With DFT-PBEsol, we obtain for monoclinic Tl2HSBr in P21/m a volume of 25.3 Å³/atom. With DFT-HSE06, we obtain for orthorhombic CaK2H3F in Immm (biaxial ε∥ = +0.5%, (001) plane) a volume of 19.7 Å³/atom. With MS-PBEl, we obtain for hexagonal NiZrAs in P63/mmc a volume of 15.9 Å³/atom. With DFT-PBEsol, we obtain for monoclinic SrGeV2O8 in C2/m a volume of 13.7 Å³/atom. Calculations on pyrite-type GeN2 in Pa-3 with MACE-MPA-0 (machine-learned potential) yield a volume of 9.1 Å³/atom. With AM05, we obtain for trigonal Cu3O in P-31m (at p = 3 GPa) a volume of 10.4 Å³/atom. With DFT-r2SCAN, we obtain for tetragonal CuPS3 in P42/mnm (+1.2% [001] uniaxial strain) a volume of 21.1 Å³/atom. Calculations on trigonal Mg3STe2 in P-3m1 (biaxial ε∥ = +2%, (10-10) plane) with DFT-HSE06 yield a volume of 23.7 Å³/atom. With CAM-B3LYP, we obtain for trigonal Zn3Cd3S2Te4 in P3m1 a volume of 29.0 Å³/atom. Calculations on rhombohedral CsIF6 (cesium hexafluoroiodate(V)) in R-3m with mBEEF yield a volume of 20.1 Å³/atom. With SevenNet-0 (machine-learned potential), we obtain for monoclinic Ga3AlN3As in Cm a volume of 14.2 Å³/atom. Calculations on InAl4P5 in Imm2 with PET-OMat-S (machine-learned potential) yield a volume of 21.8 Å³/atom. With r²SCAN+SOC, we obtain for Pt2AuLi3 in P4/mmm (at 3 GPa) a volume of 13.5 Å³/atom. Calculations on monoclinic HgZnO2 in C2/c (biaxial ε∥ = -1.5%, (001) plane) with DFT-PBEsol yield a volume of 13.0 Å³/atom. Calculations on tetragonal Zn3Ti2Hf in P4/mmm with DFT-PBEsol yield a volume of 15.7 Å³/atom. When KLiSO4 (P63) is measured, the volume is 14.12 Å³/atom (diffraction). With DFT-HSE06, we obtain for cubic KLiSO4 (lithium potassium sulfate) in F-43m a volume of 16.0 Å³/atom.